How well do first-principles methods describe C6H7ClN4O2 (C2/c)?

Volume. Calculations give 9.68 Å³/atom with r2SCAN+rVV10. Experiment gives 10.18 Å³/atom (120 K, diffraction).